When rutile tin(IV) oxide (uniaxial strain ∥ [001]: -2%) is calculated with MACE-MPA-0 (machine-learned potential) (remark: without LO-TO splitting), the highest zone-center phonon frequency is 710 cm⁻¹. In the lab, unstrained SnO2 (P42/mnm) shows a highest zone-centre phonon of 781 cm⁻¹ (Raman).
When ordered LiHgP0.5Sb0.5 in #160 (uniaxial strain ∥ [1-100]: -0.5%) is calculated with PET-MAD-S 1.6 (machine-learned potential) (remark: without LO-TO splitting), the highest zone-center phonon frequency is 305 cm⁻¹.
We ran HSE06 on BaMoBiO6 in P312 (on the lattice of BaMoSbO6) (remark: without LO-TO splitting) and found that its highest zone-center phonon frequency is 743 cm⁻¹.
When CsSrH2F in P4/mmm is calculated with r²SCAN (remark: without LO-TO splitting), the highest zone-center phonon frequency is 1049 cm⁻¹.
When HgInPTe in R3m is calculated with PBEsol (remark: without LO-TO splitting), the highest zone-center phonon frequency is 291 cm⁻¹.
When NaHf2N3 in #164 (ε_biax = +0.5% in the (0001) plane) is calculated with r²SCAN (remark: without LO-TO splitting), the highest zone-center phonon frequency is 646 cm⁻¹.
We ran PET-OMAD-S (machine-learned potential) on diindium pentatelluride (In2Te5) in #87 (ε_biax = -4.5% in the (001) plane) (remark: without LO-TO splitting) and found that its highest zone-center phonon frequency is 193 cm⁻¹.
We ran r²SCAN on silicon(IV) selenide (SiSe2) in #205 (remark: without LO-TO splitting) and found that its highest zone-center phonon frequency is 318 cm⁻¹. Measurements on SiSe2 (bulk chain structure of edge-sharing tetrahedra, Ibam) find a highest zone-centre phonon of 515 cm⁻¹ (Raman).
We ran r²SCAN on PtNiCoAl3 in P4mm (remark: without LO-TO splitting) and found that its highest zone-center phonon frequency is 376 cm⁻¹.
When YScCTe in #187 is calculated with PBEsol (remark: without LO-TO splitting), the highest zone-center phonon frequency is 467 cm⁻¹.
We ran rVV10 on TiAs2S6 in R3 (-1.5% biaxial strain in the (0001) plane) (remark: without LO-TO splitting) and found that its highest zone-center phonon frequency is 381 cm⁻¹.
We ran r²SCAN on PdPtNi2GeSi in #99 (uniaxial strain ∥ [110]: -2.4%) (remark: without LO-TO splitting) and found that its highest zone-center phonon frequency is 415 cm⁻¹.
When Cd2Zn3STe4 in R3m is calculated with PET-MAD-S 1.6 (machine-learned potential) (remark: without LO-TO splitting), the highest zone-center phonon frequency is 304 cm⁻¹.
When Ru2Al3 in #139 ([100]–[001] shear strain: +2.25%) is calculated with HSE06 (remark: without LO-TO splitting), the highest zone-center phonon frequency is 422 cm⁻¹.
When Ta2O5 in C2/m (+1% biaxial strain in the (100) plane) is calculated with PBEsol (remark: without LO-TO splitting), the highest zone-center phonon frequency is 971 cm⁻¹.
We ran PBEsol on CaLaAuCu in #38 (same cell size and shape as CaLaPdCu) (remark: without LO-TO splitting) and found that its highest zone-center phonon frequency is 190 cm⁻¹.
We ran PBEsol on Co3Al2Ge2 in #71 (ε_biax = +0.5% in the (100) plane) (remark: without LO-TO splitting) and found that its highest zone-center phonon frequency is 381 cm⁻¹.
When RaNaSF in #129 is calculated with PET-MAD-S 1.6 (machine-learned potential) (remark: without LO-TO splitting), the highest zone-center phonon frequency is 284 cm⁻¹.
When Pb2CaSbBr2Cl in P4/mmm is calculated with PBEsol (remark: without LO-TO splitting), the highest zone-center phonon frequency is 200 cm⁻¹.
When Ag2CdSiSeTe3 in #8 is calculated with SevenNet-l3i5 (machine-learned potential) (remark: without LO-TO splitting), the highest zone-center phonon frequency is 346 cm⁻¹.
When ScCuSeTe in R-3m is calculated with PBEsol (remark: without LO-TO splitting), the highest zone-center phonon frequency is 255 cm⁻¹.
We ran MACE-MPA-0 (machine-learned potential) on ordered W0.625Mo0.375 in #6 (remark: without LO-TO splitting) and found that its highest zone-center phonon frequency is 206 cm⁻¹.
When ZrPdP in #189 is calculated with PET-OMat-S (machine-learned potential) (remark: without LO-TO splitting), the highest zone-center phonon frequency is 321 cm⁻¹.
When Na2CdThTe4 in #10 is calculated with r²SCAN (remark: without LO-TO splitting), the highest zone-center phonon frequency is 168 cm⁻¹.
When CaGeC in #129 is calculated with MACE-MPA-0 (machine-learned potential) (remark: without LO-TO splitting), the highest zone-center phonon frequency is 708 cm⁻¹.
We ran BEEF-vdW on AuAgCl6 in #148 (remark: without LO-TO splitting) and found that its highest zone-center phonon frequency is 276 cm⁻¹.
When AgCNS in #15 (at 8 GPa) is calculated with PBEsol (remark: without LO-TO splitting), the highest zone-center phonon frequency is 2167 cm⁻¹. Experiment gives AgCNS (C2/c) at ambient pressure a highest zone-centre phonon of 2150 cm⁻¹ (powder, Raman).
When Al2NP in #31 (at 12 GPa) is calculated with PBEsol (remark: without LO-TO splitting), the highest zone-center phonon frequency is 687 cm⁻¹.
When ordered Sc0.4Ga0.2Al0.4N in #119 (same cell size and shape as In2GaAl2N5) is calculated with r²SCAN (remark: without LO-TO splitting), the highest zone-center phonon frequency is 748 cm⁻¹.
When TiTaAgC in R3m is calculated with PBEsol (remark: without LO-TO splitting), the highest zone-center phonon frequency is 687 cm⁻¹.
We ran PBEsol on ordered In0.5Ga0.5N in #160 (remark: without LO-TO splitting) and found that its highest zone-center phonon frequency is 682 cm⁻¹.
We ran r²SCAN on Ca2AuCuP2 in #187 (ε_biax = -0.5% in the (10-10) plane) (remark: without LO-TO splitting) and found that its highest zone-center phonon frequency is 293 cm⁻¹.